DFT results

With revPBE, we obtain for TiRh (R-3m) a density of states N(E) averaged over approximately E_F ± 0.2 eV of 0.928 states/eV per atom, a Fermi velocity averaged over the Fermi surface of 4.408 10⁵ m/s and a relative energy E_rel (reference: P-6m2 structure) of -31.87 meV/atom.

Calculations on InGaSb2 (P3m1) with PBEsol yield a bulk elastic modulus of 46 GPa.

With PBEsol, we obtain for tungsten mononitride (WN) (P63/mmc) (+3% biaxial strain in the (0001) plane, other dimensions held) a calculated E_g of 0.00 eV.

Calculations on a 2D sheet of ZrTi2SnS8 (+4% biaxial strain in its plane) with PW91 yield an ionization potential of 6.48 eV.

With r2SCAN, we obtain for a 2D sheet of Al5InTe3Se3 (+4% biaxial strain in its plane) (remark: doubtful) an electron affinity χ of 3.90 eV.

Calculations on GeBi4Te7 (P-3m1) (-3% biaxial strain in the (0001) plane) with HSE03 yield a calculated E_g of 0.72 eV. In experiments on unstrained GeBi4Te7 (P-3m1), the band gap is 0.21 eV (electrical resistivity).

With PBEsol, we obtain for Li2ScYS4 (C2/m) a hole eff. mass (directional harmonic avg.) of 0.779 m0.

Calculations on a 2D sheet of TaWSe4 with PBEsol yield a workfunction of 5.35 eV.

With HSE06@PBE, we obtain for tantalum pentoxide (Ta2O5) (Cm) (+4.5% uniaxial strain along [001]) a calculated E_g^dir of 4.916 eV. In the lab, unstrained Ta2O5 (Amm2) shows a band gap of 4.0 eV (powder, diffuse reflectance).

With PBE, we obtain for titanium monosulfide (TiS) (Pnma) (on the lattice of TiSe) a density of states N(E) averaged over approximately E_F ± 0.4 eV of 0.685 states/eV per atom.

With PBE, we obtain for ordered Mg0.2Hg0.2Zn0.6Te (R3m) a formation energy of -0.46 eV/atom.

Calculations on InBSeF4 (F-43m) with r2SCAN (remark: without LO-TO splitting) yield a highest phonon wavenumber at q = 0 (without LO–TO splitting) of 1035 cm-1.

With PBEsol, we obtain for B20 cobalt monosilicide (P213) a Voigt–Reuss–Hill shear modulus of 128.3 GPa, a Young's modulus E in the Hill approximation of 327.2 GPa, an elastic modulus C11 of 408.1 GPa, an elastic modulus C12 of 159.1 GPa and an elastic modulus C44 of 131.0 GPa. Experiment gives it a C11 of 354.3 GPa (single crystal, 6.5 K, sound velocities), a C12 of 131.3 GPa (single crystal, 300 K) and a C44 of 115.9 GPa (single crystal, 300 K).

With rSCAN, we obtain for wurtzite magnesium telluride (-0.75% biaxial strain in the (0001) plane) an electron effective mass m* of 0.19 m0.

With PBE0@PBE, we obtain for K4PtPdF12 (R-3m) a calculated E_g of 4.53 eV.

With PBE, we obtain for a 2D sheet of GeCrTe3 (+1.2% biaxial strain in its plane) a maximum local spin moment of 3.073 μ_B, an elastic strain energy of 2.430 meV/atom and a mean in-plane 2D stress (positive = tensile) of 0.814 N/m.

Calculations on ordered W0.75Mo0.25Ge0.25Si1.75 (Pm) (-2% biaxial strain in the (010) plane) with PBEsol yield an atomic volume of 13.1 Å³/atom.

Calculations on PdNiGe2 (Pmc21) (-1.5% biaxial strain in the (001) plane) with r2SCAN yield an atomic volume of 14.5 Å³/atom.

Calculations on copper gallium oxide (CuGaO2) (Cmc21) with r2SCAN+rVV10 yield a calculated E_g of 0.00 eV. Experiment gives CuGaO2 (delafossite) an optical gap of 3.6 eV (direct absorption edge).

With PBE, we obtain for Pb7S6Se (R3m) a formation energy of -0.39 eV/atom.

With PET-MAD-S 1.6 (machine-learned potential), we obtain for zinc tin nitride (ZnSnN2) (P-6m2) (-1% uniaxial strain along [1-100]) an elastic strain energy of 0.635 meV/atom and an axial stress under uniaxial loading (tensile positive) of -1.481 GPa.

With r2SCAN, we obtain for Pd2ScHg (Fm-3m) (remark: doubtful: the cell is unstable against strain in DFT) an elastic modulus C11 of 123.6 GPa, an elastic modulus C12 of 136.8 GPa and an elastic modulus C44 of 57.64 GPa.

With GLLB-SC, we obtain for GeSi5 (Imm2) (+3.6% shear strain between [100] and [001]) an electron effective mass m* of 0.29 m0.

With PBE, we obtain for Zn4AlVO8 (P2/m) (+2.4% uniaxial strain along [001]) a cell length a of 5.221 Å, a cell length b of 2.965 Å, a unit-cell parameter c of 9.653 Å, a ρ of 5.211 g/cm³, a mean distance to the closest neighbouring atom of 1.912 Å and a shortest bond length from Al to its first coordination sphere of 1.946 Å.

Calculations on Ta2CoNiSi2 (R3m) (+1.12% shear strain between [11-20] and [1-100]) with PBEsol yield a density of states N(E) averaged over approximately E_F ± 0.2 eV of 0.508 states/eV per atom, an elastic strain energy of 0.567 meV/atom and a stress in shear of 1.143 GPa.

With PET-MAD-S 1.6+D3(BJ) (machine-learned potential), we obtain for InNbC2 (P63mc) (-1.5% biaxial strain in the (0001) plane) an atomic volume of 15.1 Å³/atom.

Calculations on CoCO3 (R-3c) (+1.5% uniaxial strain along [0001]) with PBE yield a cell length a of 4.671 Å, a unit-cell parameter c of 15.29 Å, a ρ of 4.103 g/cm³, a mean distance to the closest neighbouring atom of 1.462 Å, a shortest bond length from C to its first coordination sphere of 1.296 Å and a longest C–neighbour distance in the first coordination sphere of 1.296 Å. Measurements on unstrained CoCO3 (G0_1 type, R-3c) find a = 4.66, c = 15.08 Å. Measurements on unstrained CoCO3 (R-3c) find a density of 4.2 g/cm³.

With PBE, we obtain for Zr9V4Cr (P63/mmc) an atomic volume of 19.6 Å³/atom.

With PBEsol, we obtain for TiSiO4 (P2) (-1.2% uniaxial strain along [010]) an electron effective mass m* of 1.70 m0.

With MACE-MPA-0 (machine-learned potential), we obtain for Fe5Rh4Ni (P4/m) a formation energy of -0.03 eV/atom.

With LDA, we obtain for H4NF (P63mc) (-1% biaxial strain in the (0001) plane) a minimum optical phonon frequency ω_min at the Γ point (imaginary modes negative) of 56.38 cm-1, an ε_∞ (isotropic average) of 1.847, an isotropically averaged refractive index n(λ → ∞) of 1.359 and a birefringence Δn (n_e − n_o) of 0.003. Measurements on unstrained H4NF (solid, P63mc) find a refractive index of 1.315 (at 589 nm).

With PBEsol, we obtain for InGaAlSb3 (Imm2) an atomic volume of 30.8 Å³/atom.